Computed values

When Na3Cl2I (P-3m1, trigonal) (biaxially strained by +0.8% in the (0001) plane) is calculated with PET-MAD-S 1.6 (machine-learned potential) (remark: without LO-TO splitting), the highest zone-center phonon is 211 cm⁻¹.

We ran DFT-LDA on a 2D sheet of Sb2S3 and found that its mean in-plane Young's modulus of the sheet is 75.94 N/m.

When L12 YAl3 (Pm-3m) is calculated with r²SCAN, the bulk modulus is 82 GPa.

We ran PBEsol+D3 on Bi3Te2Se (P3m1, trigonal) (remark: doubtful: it includes the strain energy of another functional's geometry) and found that its formation energy is -0.22 eV per atom.

When CaGa2 (P63/mmc) is calculated with PET-OMat-S (machine-learned potential), the lowest optical phonon at the zone centre (negative if imaginary) is 103.0 cm⁻¹.

When BaMg2Bi2 intermetallic (P-3m1, trigonal) is calculated with r2SCAN+D3(BJ), the volume is 33.7 Å³ per atom. Experiment gives it a volume of 33.63 Å³/atom (diffraction).

We ran HSE06@PBE on ordered MgS0.875Se0.125 (P3m1, trigonal) and found that its calculated band gap is 3.72 eV.

We ran GGA-PBE on Li2ZnTiH8 (P-1) (+3% uniaxial strain along [001]) and found that its hole mass (harmonic mean over directions) is 1.190 m_e.

When Hf3VCN3 (I4mm) (-0.5% biaxial strain in the (001) plane) is calculated with GGA-PBE (remark: doubtful), the strain normal to the (001) plane is 0.277 %.

When ordered GeSe0.5Te0.5 (R-3m, rhombohedral) is calculated with DFT-LDA, the density is 6.383 g/cm³, the mean distance to the nearest neighbour is 2.809 Å, the lattice constant a is 4.020 Å, the lattice constant c is 19.61 Å and the mean distance from the Ge site to its 6 nearest neighbours is 2.840 Å.

We ran PET-MAD-S 1.6 (machine-learned potential) on NiAs-type TiAs (biaxially strained by +0.8% in the (0001) plane) and found that its energy relative to the unstrained cell is 1.479 meV/atom and its mean in-plane stress, positive in tension is 1.681 GPa.

When MoSiC2 (P-4m2, tetragonal) is calculated with RPBE, the density of states at the Fermi level is 0.685 states/eV per atom and the mean Fermi velocity is 3.943 10⁵ m/s.

We ran DFT-LDA on Sn5MgO6 (P4mm) and found that its volume is 16.7 Å³ per atom.

When Pb4SnSeTe4 (Imm2, orthorhombic) is calculated with GGA-PBE, the formation energy is -0.41 eV per atom.

We ran HSE on WZ InAs and found that its calculated smallest direct gap is 0.177 eV. Measurements on InAs (wurtzite, P63mc) find a band gap of 0.44 eV (nanostructure, 300 K, polarized photocurrent spectroscopy).

We ran PBE+U on RbFeO2 (Pna21) and found that its magnetic moment is 0.00 μB per atom.